Computed values

With r2SCAN meta-GGA, we obtain for MoPt₂ in C2/m a lattice parameter a of 4.823 Å, a cell length b of 8.317 Å, a c lattice constant of 2.764 Å, a crystallographic density Dx of 17.76 g/cm³, an average nearest-neighbour interatomic distance of 2.732 Å and an average nearest-neighbor distance around Pt (CN = 12) of 2.780 Å.
Calculations on SnSiGe₂ in Imm2 with r2SCAN meta-GGA yield a lattice parameter a of 4.103 Å, a cell length b of 13.59 Å, a c lattice constant of 7.133 Å, a crystallographic density Dx of 4.877 g/cm³, an average nearest-neighbour interatomic distance of 2.469 Å and a shortest distance between non-H atoms of 2.388 Å.
Calculations on a Co-on-Au substitution (Co(Au)) (site 4 of 4) in Au₉CuIn₂ in P4/mmm (1 out of 18) with r2SCAN meta-GGA yield a lattice parameter a of 4.096 Å, a c lattice constant of 12.47 Å, a mean dopant-site bond length (CN = 12) of 2.835 Å and a relative change in volume per atom of -1.095 %.
Calculations on Co2AgCu in I4/mmm with DFT (PBEsol) yield a lattice parameter a of 3.557 Å and a c lattice constant of 7.778 Å.
With r2SCAN meta-GGA, we obtain for Se substituting for Sb (site 1 of 2) in In2AsSb in P1 (1 in 8) a lattice parameter a of 4.487 Å, a cell length b of 7.726 Å, a c lattice constant of 7.756 Å, a mean dopant-site bond length (CN = 4) of 2.790 Å and a relative change in volume per atom of -0.211 %.
Calculations on NaCl-type neptunium monosulfide with DFT (PBEsol) yield a lattice parameter a of 5.414 Å. In the lab, it shows a = 5.527 Å (300 K).
With r2SCAN meta-GGA, we obtain for a Ti-on-Zr substitution (Ti(Zr)) in YZrN₂ in R3̄m (1 out of 7) a lattice parameter a of 3.309 Å, a c lattice constant of 16.42 Å, a mean dopant-site bond length (CN = 6) of 2.259 Å and a relative change in volume per atom of -1.333 %.
Calculations on W₂MoS₄Te₂ in Cm with HSE06+D3 yield a lattice parameter a of 16.82 Å, a cell length b of 3.256 Å, a c lattice constant of 6.857 Å, a crystallographic density Dx of 7.766 g/cm³, an average nearest-neighbour interatomic distance of 2.455 Å and an interaxial angle β in the conventional cell of 105.4 °.
With HSE06 hybrid DFT, we obtain for a Cu-on-Mg substitution (Cu(Mg)) (site 4 of 4) in Mg₂SeTe in Cm (1 out of 16) a lattice parameter a of 14.55 Å, a cell length b of 4.402 Å, a c lattice constant of 7.493 Å, a mean dopant-site bond length (CN = 4) of 2.518 Å and a relative change in volume per atom of -1.293 %.
Calculations on a P-on-C substitution (P(C)) (site 3 of 8) in Ti₃Si₅C₈ in Pm (1 out of 16) with r2SCAN meta-GGA yield a lattice parameter a of 5.538 Å, a cell length b of 3.182 Å, a c lattice constant of 10.64 Å, a mean dopant-site bond length (CN = 4) of 2.246 Å and a relative change in volume per atom of 3.275 %.
Calculations on SrCo₂Ga₅ in Immm with r2SCAN meta-GGA yield a lattice parameter a of 4.017 Å, a cell length b of 6.856 Å, a c lattice constant of 10.08 Å, a crystallographic density Dx of 6.630 g/cm³, an average nearest-neighbour interatomic distance of 2.451 Å and a shortest interatomic distance of 2.248 Å.
Calculations on LaPd4Sn2 in P42/mnm with r2SCAN meta-GGA yield a lattice parameter a of 8.144 Å, a c lattice constant of 4.208 Å, a crystallographic density Dx of 9.543 g/cm³, an average nearest-neighbour interatomic distance of 2.757 Å and a shortest interatomic distance of 2.678 Å.
With r2SCAN meta-GGA, we obtain for Se substituting for O (5-fold site) in Ti4O5 in I4/m (1 in 20) a lattice parameter a of 6.656 Å, a c lattice constant of 4.227 Å, a mean dopant-site bond length (CN = 5) of 2.444 Å and a relative change in volume per atom of 3.895 %.
With rev-vdW-DF2, we obtain for RuInI₆ in C2 a lattice parameter a of 7.118 Å, a cell length b of 12.38 Å, a c lattice constant of 6.899 Å, a crystallographic density Dx of 5.686 g/cm³, an average nearest-neighbour interatomic distance of 2.726 Å and an interaxial angle β in the conventional cell of 110.1 °.
Calculations on a Sr-on-Ca substitution (Sr(Ca)) in calcium sulfate (CaSO₄) in I4₁/a (1 out of 8) with r2SCAN meta-GGA yield a lattice parameter a of 4.875 Å, a c lattice constant of 11.70 Å, a mean dopant-site bond length (CN = 8) of 2.567 Å and a relative change in volume per atom of 1.644 %.
With r2SCAN meta-GGA, we obtain for a substitutional Bi impurity at the Ir site in IrSiTa in No. 62 (substituted fraction x = 1/8) a lattice parameter a of 6.444 Å, a cell length b of 3.823 Å, a c lattice constant of 7.396 Å, a mean dopant-site bond length (CN = 4) of 2.678 Å and a relative change in volume per atom of 3.482 %.
With r2SCAN meta-GGA, we obtain for GeS2 in Fdd2 a lattice parameter a of 11.20 Å, a cell length b of 22.71 Å and a c lattice constant of 7.919 Å. When it is measured, a = 11.66, b = 22.34, c = 6.86 Å (diffraction, on the paper's own axes).
With r2SCAN meta-GGA, we obtain for Cd substituting for Ga in Co5Ni2Ga in Amm2 (1 in 4) a lattice parameter a of 4.081 Å, a cell length b of 4.951 Å, a c lattice constant of 8.844 Å, a mean dopant-site bond length (CN = 12) of 2.571 Å and a relative change in volume per atom of 1.745 %.
With r2SCAN meta-GGA, we obtain for a Pt-on-Ag substitution (Pt(Ag)) (13-fold site) in Ag₂Cu in P4/nmm (1 out of 16) a lattice parameter a of 2.877 Å, a c lattice constant of 11.05 Å, a mean dopant-site bond length (CN = 13) of 2.819 Å and a relative change in volume per atom of -0.618 %.
Calculations on Cu₂TeSe₃ in Cc with r2SCAN meta-GGA yield a lattice parameter a of 6.773 Å, a cell length b of 11.56 Å and a c lattice constant of 7.582 Å.
Calculations on Hf₃Zr₂Mn in Cmmm with r2SCAN meta-GGA yield a lattice parameter a of 4.883 Å, a cell length b of 15.38 Å, a c lattice constant of 3.267 Å, a crystallographic density Dx of 10.46 g/cm³, an average nearest-neighbour interatomic distance of 2.793 Å and a shortest interatomic distance of 2.570 Å.
Calculations on InGa₃N₄ in P4̄m2 with r2SCAN meta-GGA yield a lattice parameter a of 3.258 Å and a c lattice constant of 9.297 Å.
Calculations on Li₃PrSb₂ in P3̄m1 with DFT (PBEsol) yield a lattice parameter a of 4.546 Å and a c lattice constant of 7.238 Å.
With r2SCAN meta-GGA, we obtain for Mg2Au4AgAl in R-3m a lattice parameter a of 4.573 Å and a c lattice constant of 22.57 Å.